DFT results

LaN3O6 (R3m), -2.4% biaxial strain in the (0001) plane | B3LYP | computed band gap: 4.47 eV
high quartz (SiO2) | GW (G0W0 from PBE) | computed band gap: 8.58 eV [experiment: SiO2 (amorphous, fused silica): band gap 9.0 eV (298 K)]
LiCl (P63mc), +1.6% uniaxial strain along [0001] | RPBE | computed band gap: 6.08 eV [experiment: unstrained LiCl (NaCl structure, Fm-3m): band gap 9.4 eV]
monoclinic SnI2 (C2/m, #12) | rVV10 | computed band gap: 1.55 eV [experiment: SnI2 (layered 2H-PbI2 type (1T) monolayer, P-3m1): band gap 2.94 eV (monolayer, film, scanning tunnelling spectroscopy)]
monoclinic PbGeO2 (Cm, #8), pressure: 2 GPa | PBE0@PBE | computed band gap: 2.77 eV
orthorhombic SiSn (Fmmm, #69), under biaxial strain of -1.2% in the (010) plane | HSE | computed band gap: 0.00 eV
hexagonal Al2SeS (P-6m2, #187) | GW (G0W0 from PBE) | computed band gap: 2.18 eV
orthorhombic AlGaAsSb (Pmm2, #25) | LDA (remark: doubtful: the gap is so narrow that the bands may be crossed or inverted) | computed band gap: 0.12 eV
rhombohedral AlGaO3 (R3c, #161) | HSE06@PBE | computed band gap: 5.68 eV [experiment: AlGaO3 (alloy, R-3c): band gap 6.45 eV (film, XPS energy-loss onset)]
orthorhombic WTa2Ge6 (C222, #21), -1.5% [100] uniaxial strain | GGA-PBE | computed band gap: 0.00 eV
hexagonal NbWP2Br2 (P-6m2, #187), under biaxial strain of +1.6% in the (0001) plane | r²SCAN+rVV10 | computed band gap: 0.00 eV
rhombohedral KO3Br (R3m, #160) | GW (G0W0 from PBE) | computed band gap: 5.97 eV
trigonal Ga5InAs5Sb (P3m1, #156), cell parameters taken from InGa5P5Sb | HSE | computed band gap: 0.83 eV
CdZn2S2Se (P3m1) | HSE06@PBE | computed band gap: 1.63 eV
trigonal SiC (P3m1, #156), under biaxial strain of +1.5% in the (10-10) plane | HSE | computed band gap: 2.48 eV [experiment: unstrained SiC (6H, P63mc): band gap 3.02 eV (298 K)]
monoclinic Na2CO3, under biaxial strain of -1.5% in the (001) plane | PBE0@PBE | computed band gap: 6.48 eV
h-BN, pressure: 2 GPa | WC | computed band gap: 3.19 eV [experiment: BN (hexagonal, P63/mmc) at ambient pressure: band gap 6.4 eV (approximate)]
Co2Ni2Cu4Al7 (P3m1), -3.6% biaxial strain in the (0001) plane | LDA | computed band gap: 0.00 eV
monoclinic KSb2 (C2/m, #12) | TPSS | computed band gap: 0.31 eV
cubic RuTe2, pressure: 6 GPa | SCAN (remark: doubtful: the gap is so narrow that the bands may be crossed or inverted) | computed band gap: 0.11 eV [experiment: RuTe2 (Pa-3) at ambient pressure: band gap 0.39 eV (single crystal, optical absorption)]
orthorhombic Zr3HfO8 (C222, #21) | HSE | computed band gap: 5.68 eV
NaCl-type TcN | AM05 | computed band gap: 0.00 eV
tetragonal SnHfO4 (P-4m2, #115) | mBJ | computed band gap: 3.32 eV
2H-WSe2, under biaxial strain of +1.5% in the (0001) plane, other dimensions fixed | GW (G0W0 from PBE) | computed band gap: 1.35 eV [experiment: unstrained WSe2 (layer-type, P63/mmc): band gap 1.2 eV]